Simulation summary

r2SCAN run on Ba5Sb2OSe [P4/mmm] finished: lowest zone-center optical phonon frequency (negative if imaginary) = -63.47 cm^-1
r2SCAN run on HfNb2O7 [Pa-3], at 4 GPa (remark: without LO-TO splitting) finished: highest-frequency Γ mode without LO–TO splitting = 1010 cm^-1
r2SCAN run on Na2SnGeCl6 [R3], -0.5% uniaxial strain along [1-100] finished: ρ = 2.475 g/cc, average nearest-neighbour interatomic distance = 2.531 Å, smallest first-neighbour distance of tin = 2.568 Å, longest Sn bond length in the first coordination shell = 2.569 Å, average transverse strain = 0.180 %
r2SCAN+D3(BJ) run on SiSTe [R-3m] (remark: without LO-TO splitting) finished: highest-frequency Γ mode without LO–TO splitting = 437 cm^-1
LDA run on Cu2HgSiSe2Te2 [C2] (remark: doubtful: it includes the strain energy of another functional's geometry) finished: formation energy = -0.2 eV atom⁻¹
r2SCAN run on ordered Mg0.75Zn0.25Se [Cm] finished: hole conductivity effective mass (directional harmonic mean) = 0.516 m₀, highest Gamma-point phonon wavenumber of the calculated cell = 323.3 cm^-1
HSE06 run on ordered Cd0.5Zn0.5Se [P-4m2], +2% biaxial strain in the (001) plane, other dimensions held finished: calculated direct gap Eg,dir = 1.711 eV [expt.: unstrained Cd0.5Zn0.5Se (alloy, F-43m): band gap 2.1 eV (experimental value quoted from Adachi's 2009 compilation)]
r2SCAN run on MoGaN2 [P3m1] finished: average DOS within approximately ±0.2 eV of the Fermi level = 0.555 states/eV per atom, mean Fermi speed = 3.132 10⁵ m/s
HSE06 run on SrMgAu2In2 [P-3m1] (remark: without LO-TO splitting) finished: highest-frequency Γ mode without LO–TO splitting = 186 cm^-1
GW (G0W0 from PBE) run on La2CuAsS5 [Ima2], on the lattice of La2CuSbS5 finished: calculated band gap Eg = 2.3 eV
PBEsol run on CdGaAlSTeSe2 [P1] finished: formation energy = -0.6 eV atom⁻¹
G0W0+BSE run on NaInGeO4 [I-4] finished: binding energy of the lowest zero-momentum exciton = 0.815 eV, lowest bright exciton energy = 4.719 eV, index of refraction at 589 nm (excitons included) = 1.724
TASK run on Al4NP3 [Amm2] finished: hole conductivity effective mass (directional harmonic mean) = 0.384 m₀
r2SCAN run on HfRu4Zn2Ge [P4/mmm] finished: phonon-limited basal-plane resistivity at 300 K = 20.62 uOhm cm, ρph(300 K) along c = 26.46 uOhm cm, electron-phonon coupling constant λ = 0.400, electronic MFP λe (T = 300 K) = 4.186 nm
r2SCAN+SOC run on ZrAu2CuZn2 [C2/m] finished: average DOS within approximately ±0.4 eV of the Fermi level = 0.489 states/eV per atom
PBEsol run on RbClF [I4/mmm], on the lattice of KClF finished: calculated direct gap Eg,dir = 3.050 eV
HSE06 run on Sc2FeCuCo4C2 [I4/mmm] finished: calculated band gap Eg = 0.0 eV
r2SCAN run on PbCdSn2Se4 [P2/m], +1.6% biaxial strain in the (001) plane finished: lowest zone-center optical phonon frequency (negative if imaginary) = -34.10 cm^-1
SCAN run on BaSr2ZrSn2O9 [P3m1] finished: calculated direct gap Eg,dir = 3.930 eV
PBEsol run on In3AlNSb3 [Amm2], +1.5% shear strain between [010] and [001] (remark: without LO-TO splitting) finished: highest-frequency Γ mode without LO–TO splitting = 441 cm^-1
HSE06 run on TlGa3Al2As6 [P3m1], on the lattice of TlGa3Al2P6 finished: calculated direct gap Eg,dir = 0.908 eV
r2SCANh run on Y3CuPbS7 [P63] finished: calculated band gap Eg = 1.5 eV
r2SCAN run on LaNaOS [P4/nmm] finished: total (electronic + ionic) dielectric constant = 21
PET-OMat-S (machine-learned potential) run on CaIrGa3 [I4mm] finished: formation energy = -0.5 eV atom⁻¹